Simulation summary

| Formula | Symmetry | Method | Remark | Result | observed |
|---|---|---|---|---|---|
| BaIn2P2 | P63/mmc | r²SCAN | - | volume 28.1 Å³/atom | BaIn2P2 (P21/m): volume 26.92 Å³/atom (90 K, diffraction) |
| CsNa2CuS2 | I4/mmm | r²SCAN | - | lattice constant a 4.957 Å; lattice constant c 13.57 Å; density 3.054 g/cm³; mean distance to the nearest neighbour 2.569 Å; mean distance from Cs to its 4 nearest neighbours 3.505 Å | - |
| Sc2HfN | Immm | PET-OMat-S (machine-learned potential) | without LO-TO splitting | top optical phonon 490 cm-1 | - |
| Mo2Ge | P4/nmm | GGA-PBEsol | - | lowest optical phonon at the zone centre (negative if imaginary) 99.88 cm⁻¹ | - |